BLYP run on MnAl₄ [I4/m, #87] finished: N(E) within ~0.2 eV of EF = 0.500 states/eV per atom, spin polarisation near the Fermi level = -26.01 %, highest spin moment of any atom = 1.436 μ_B
TASK run on PbCd₂SSe₂ [Cm, #8] finished: CBM effective mass = 0.48 m0
GGA-PBEsol run on Sn₆Si₃C [R3m, #160] finished: N(E) within ~0.2 eV of EF = 0.124 states/eV per atom
TASK run on wurtzite MgTe [P6₃mc, #186], [11̄00]–[112̄0] shear strain: +3.6% finished: hole effective mass (harmonic mean over directions) = 0.615 m0
r²SCAN run on KZnInCl6 [P312] finished: mean atomic volume = 27.7 Å3/atom
LAK run on MgMnZn₂N [P4/mmm, #123], with the lattice vectors of MgMnNi₂N finished: computed electronic band gap = 0.00 eV
HSE06+D3 run on C₁₀H₆Se₂ [P1̄, #2] finished: computed electronic band gap = 3.11 eV
HSE run on Mg2Cd2SSe3 [P3m1] finished: formation enthalpy = -1.09 eV/atom
HSE06+D3 run on LaFBr₂ [P6₃/mmc, #194] finished: computed electronic band gap = 5.10 eV
r²SCAN run on WMo₂ReS₈, 2D slab, uniaxial Δa/a0 = +2% at fixed transverse dimensions, with a the shortest lattice vector finished: E_vac − EF = 4.33 eV
HSE run on AgCd₂InS₄ [I4̄2m, #121] finished: mean atomic volume = 25.2 Å3/atom
SG4 run on Sr₂CoGe [R3m, #160], -2% [0001] uniaxial strain (remark: doubtful) finished: average electron speed at the Fermi level = 2.566 10⁵ m/s
vdW-DF2 run on ordered AlSBr₀.₂₅Cl₀.₂₅I₀.₅ [P1, #1] (remark: doubtful) finished: hole effective mass (harmonic mean over directions) = 0.813 m0
r²SCAN+rVV10 run on Nb₂MoS₄Se₂ [P6̄m2, #187] finished: N(E) within ~0.2 eV of EF = 0.658 states/eV per atom
HSE12s run on MnNi₅ [P6̄2m, #189], under biaxial strain of -1.5% in the (0001) plane finished: N(E) within ~0.2 eV of EF = 0.311 states/eV per atom, spin polarisation near the Fermi level = -34.14 %, highest spin moment of any atom = 4.334 μ_B
HSE run on Sr₂MnBr₆ [R3̄, #148] finished: net magnetic moment μ = 0.56 Bohr magnetons per atom
GGA-PBEsol run on SiO₂ [I4₁/amd, #141] finished: computed minimum direct band gap = 6.743 eV; vs measured: SiO2 (P42/mnm): optical gap 8.75 eV (single crystal, 290 K, optical absorption threshold)
GGA-PBEsol run on FeRh₅Ni₂ [I4/mmm, #139] finished: mean atomic volume = 12.7 Å3/atom
r²SCAN run on Ag₆BiSbS₄Se₄ [P1, #1] finished: a = 7.218 Å, unit-cell parameter b = 7.254 Å, lattice constant c = 8.424 Å, crystallographic density Dx = 5.662 g/cm³, average nearest-neighbor distance = 2.499 Å
PET-OMAD-S (machine-learned potential) run on HgCd₂S₂Te [P3m1, #156] finished: formation enthalpy = -0.39 eV/atom
r²SCAN run on TiCo5 [F-43m], +1.5% biaxial strain in the (001) plane (remark: doubtful) finished: mean atomic volume = 12.0 Å3/atom
SevenNet-l3i5 (machine-learned potential) run on RuRhCo2Al4 [I4/mmm], -0.75% biaxial strain in the (001) plane finished: E(ε) − E(0) = 1.229 meV atom⁻¹, average in-plane stress (tensile positive) = -2.091 GPa
MACE-MPA-0 (machine-learned potential) run on LaZn₂GaAl [Imm2, #44] finished: bulk modulus K = 71 GPa
SG4 run on Zr3TaGa2 [P-3m1] finished: formation enthalpy = -0.44 eV/atom
r²SCAN run on ordered Mg₀.₅Zn₀.₅S₀.₅Te₀.₂₅Se₀.₂₅ [Pm, #6], with the lattice vectors of Mg₂Cd₂S₂TeSe finished: computed minimum direct band gap = 1.418 eV
r²SCAN run on Au6In2Sn [C2/m] finished: a = 4.906 Å, unit-cell parameter b = 17.03 Å, lattice constant c = 4.890 Å, crystallographic density Dx = 14.09 g/cm³, average nearest-neighbor distance = 2.794 Å, β angle of the conventional unit cell = 118.0 deg
r²SCAN run on TiNiSi-type MnCoSi, +1% [010] uniaxial strain finished: mean atomic volume = 12.1 Å3/atom; vs measured: unstrained MnCoSi (Pnma): volume 12.27 Å³/atom (diffraction)
MACE-MPA-0 (machine-learned potential) run on Ti₃Ag [Pm3̄m, #221] finished: mean atomic volume = 17.1 Å3/atom; vs measured: Ti3Ag (P4/mmm): volume 17.31 Å³/atom (diffraction)
r²SCANh run on ZnSnO₃ [P4/mbm, #127] finished: computed minimum direct band gap = 2.171 eV, median optical excitation energy = 8.681 eV; vs measured: ZnSnO3 (R-3): band gap 3.7 eV (powder, optical absorption)
r²SCAN+rVV10 run on rutile SnO₂ [P4₂/mnm, #136], under biaxial strain of +1.5% in the (100) plane finished: mean atomic volume = 12.1 Å3/atom; vs measured: unstrained SnO2 (P42/mnm): volume 11.92 Å³/atom (diffraction)
AM05 run on ordered Ca₀.₅Sr₀.₅InCl₃ [R3, #146] finished: hole effective mass (harmonic mean over directions) = 4.508 m0
PET-OMAD-S (machine-learned potential) run on TaIr₃Al₂ [P6₃/mmc, #194] finished: formation enthalpy = -0.74 eV/atom